Formula  Space group  Case  lab value  Method  Remark  Result
GaAlP2  P-4m2, No. 115  keeping the GaAlAs2 lattice  -  GGA-PBE  doubtful  static dielectric constant 13.6
GaInO3  C2/m, No. 12  under 6 GPa pressure  GaInO3 (β-Ga2O3 type, C2/m) at ambient pressure: band gap 3.3 eV (approximate)  GGA-PBEsol  -  calculated smallest valence-to-conduction band gap at the same k-point 1.553 eV
Pb4Sn2P2O13  Imm2  -  -  GGA-PBE  -  cell volume per atom 12.8 Å3/atom
AgAu3S2  C2/m, No. 12  -  -  r²SCAN  -  electron effective mass m* 0.29 m0
HfRuCoNi  F-43m, No. 216  -  -  PET-OMat-S (machine-learned potential)  -  heat of formation -0.13 eV/atom
MoW3S8  R3m  -0.75% biaxial strain in the (0001) plane  Mo0.25W0.75S2 (R3m): optical gap 1.9 eV (nanostructure, 1 layer, 295 K, reflectance contrast)  HSE  -  calculated electronic band gap 1.47 eV
MnFeNi2  Pmmm  -  -  GGA-PBEsol  -  unit-cell edge length a 2.483 Å; length of lattice vector b 3.542 Å; c-axis length 4.960 Å; ρ 8.685 g/cc; average distance from each atom to its closest neighbor 2.466 Å; shortest bond length from Mn to its first coordination sphere 2.480 Å
Pd3Au5  I4/mmm, No. 139  -  -  PET-OMat-S (machine-learned potential)  -  elastic stiffness constant C44 49.50 GPa
Hf3NbN4  R-3m  -  -  GGA-PBE  -  cell volume per atom 11.4 Å3/atom
Ca2MgH4P2O10  P-1  -2% biaxial strain in the (001) plane  -  GGA-PBEsol  -  longest Ca–X distance (X = first-shell neighbor) 2.698 Å; strain perpendicular to the (001) plane 1.354 %
CoPdSbAs  Pmm2  -  -  r²SCAN  -  cell volume per atom 17.0 Å3/atom
ZrSSe  -  sheet  -  r²SCAN  -  E_vac − E_CBM 5.15 eV
ZrN  P63/mmc  -  ZrN (Fm-3m): volume 11.99 Å³/atom (diffraction)  PET-MAD-S 1.6 (machine-learned potential)  -  cell volume per atom 12.6 Å3/atom
Na3Cl2Br  P-6m2, No. 187  -3% (0001) biaxial strain  -  GGA-PBEsol  without LO-TO splitting  ω_max(Γ) 253 cm^-1
Ti2SSe3  -  sheet, uniaxial ΔL/L0 = -0.75% along the in-plane direction orthogonal to a shortest lattice vector  -  GGA-PBEsol  doubtful  near-Fermi-level density of states (DOS, window half-width ≈ 0.2 eV) 0.255 states/eV per atom
Zn2SSe  Pmn21  +0.8% biaxial strain in the (010) plane  -  PET-OMAD-S (machine-learned potential)  -  energy relative to the unstrained structure 1.021 meV/atom; average in-plane stress (tensile positive) 0.978 GPa